First-principles data

When GeS (Cmcm) (on the lattice of GeSe) is calculated with HSE06@PBE, the calculated band gap is 1.8 eV. In experiments on unstrained GeS (Pnma), the band gap is 1.59 eV (single crystal, room-temperature absorption).
When Zr2GaSi3 (C2/m) is calculated with PET-OMat-S (machine-learned potential), the wavenumber of the lowest-lying optical phonon at the Brillouin zone centre (negative if imaginary) is 113.1 cm-1.
When K2TaNbO6 (Fm-3m) is calculated with PBE (remark: doubtful: it includes the strain energy of another functional's geometry), the ΔE relative to Pm is 4.28 meV atom⁻¹.
We ran HSE06 on CuZnS2 (Pmc21) and found that its calculated band gap is 0.0 eV.
When Y4AlN5 (C2/m) (on the lattice of Sc4AlN5) is calculated with PBE (remark: doubtful), the density of states within about 0.2 eV of the Fermi energy is 0.027 states/eV per atom.
When LaLuSc2O6 (P-3m1) (under biaxial strain of -0.5% in the (0001) plane) is calculated with HSE06, the calculated minimum direct band gap is 4.856 eV.
We ran PBEsol on SiGe (I-4m2) (lattice fixed to that of SiSn) and found that its mean nearest-neighbour (NN) spacing is 2.754 angstrom and its average Ge-site bond length (6 nearest neighbors) is 2.833 angstrom.
When Ag2CuSn (P21/m) (under biaxial strain of +3% in the (001) plane) is calculated with r2SCAN (remark: doubtful), the strain energy is 6.439 meV atom⁻¹.
When TaSbS5 (I4mm) is calculated with SevenNet-l3i5 (machine-learned potential), the formation energy per atom is -0.1 eV atom⁻¹.
We ran WC on WMo (R-3m) (remark: doubtful: it includes the strain energy of another functional's geometry) and found that its energy relative to the Cmmm ordering is -2.143 meV atom⁻¹.
We ran LDA on antiperovskite Mn3GaC and found that its net magnetization is 0.7 μB per atom. Measurements on it find a saturation moment per atom of 0.852 μB (cubic perovskite, ferromagnetic cubic phase).
When GeSi7 (R3) is calculated with PBE (remark: without LO-TO splitting), the highest Γ-point phonon frequency is 435 cm-1.
When PdNi3Si8 (P4/mmm) is calculated with MACE-MPA-0 (machine-learned potential) (remark: without LO-TO splitting), the highest Γ-point phonon frequency is 321 cm-1.
When yttrium oxyselenide (P-3m1) (under uniaxial strain of +2% in the [0001] direction) is calculated with PBEsol, the hole conductivity effective mass (directional harmonic mean) is 0.580 m_0, the strain energy is 3.451 meV atom⁻¹ and the uniaxial stress σ (positive in tension) is 3.293 GPa.
We ran LDA on Ti2Si3C3Sn2 (R3m) and found that its net magnetization is 0.1 μB per atom.
We ran HSE06 on Y2OTe2 (P-6m2) (under uniaxial strain of -1% in the [0001] direction) and found that its calculated minimum direct band gap is 1.787 eV.
We ran r2SCAN on Sr2SnRuO6 (C2/m) and found that its net magnetization is 0.2 μB per atom.
We ran PBEsol on RuPt2Ni3Si3 (Amm2) and found that its formation energy per atom is -0.6 eV atom⁻¹.
When zirconium titanate (Cm) (under uniaxial strain of -1.6% in the [010] direction) is calculated with GLLB-SC (remark: doubtful), the hole conductivity effective mass (directional harmonic mean) is 4.617 m_0.
We ran PBE on NaInO (F-43m) and found that its wavenumber of the lowest-lying optical phonon at the Brillouin zone centre (negative if imaginary) is 26.55 cm-1.
When PtNi5 (Cmmm) (non-spin-polarized) is calculated with PBEsol (remark: doubtful: it includes the strain energy of another functional's geometry), the total energy minus that of the run with ferromagnetic starting moments is 41.20 meV per Ni atom.
When RuFe5Pt2 (Cmmm) (shear strain of +2.25% between the [100] and [010] directions) is calculated with WC, the density of states within about 0.2 eV of the Fermi energy is 1.392 states/eV per atom, the spin polarization near EF is -0.98 % and the maximum site-projected spin moment is 2.706 μ_B.
We ran LDA on NbW2MoSe8 (Imm2) (P = 4.5 GPa) (remark: doubtful) and found that its density of states within about 0.4 eV of the Fermi energy is 0.265 states/eV per atom.
When SrFe2P4O14 (P-1) is calculated with vdW-DF-cx (remark: not the ground state), the maximum site-projected spin moment is 4.092 μ_B.
When MgZrOs2C4 (P4mm) (under biaxial strain of +2% in the (110) plane) is calculated with LAK, the calculated band gap is 0.0 eV.
When HfWO5 (Pm) (under biaxial strain of +1% in the (001) plane) is calculated with PBE, the calculated band gap is 0.5 eV.
When VNbO4 (Cmmm) (+3% strain along [010], no Poisson relaxation) is calculated with PBE, the calculated band gap is 0.0 eV.
When FePd2 (P-3m1) is calculated with PW91, the density of states within about 0.2 eV of the Fermi energy is 0.795 states/eV per atom, the average Fermi velocity is 4.255 10⁵ m/s, the spin polarization near EF is -64.28 % and the maximum site-projected spin moment is 3.047 μ_B.
When W2SSe3 (P3m1) is calculated with PBE+D3(BJ), the volume per atom is 19 A^3/atom.
When SnSi7 (P21/m) (under uniaxial strain of +0.8% in the [001] direction) is calculated with LDA, the density of states within about 0.4 eV of the Fermi energy is 0.128 states/eV per atom, the strain energy is 0.542 meV atom⁻¹ and the uniaxial stress σ (positive in tension) is 1.024 GPa.
We ran revPBE on stannic sulfide (I-42d) (shear strain of +2.4% between the [001] and [110] directions) and found that its conduction-band effective mass is 0.31 m_0.
We ran r2SCAN on Hf2N2O (I4/mmm) and found that its volume per atom is 17 A^3/atom.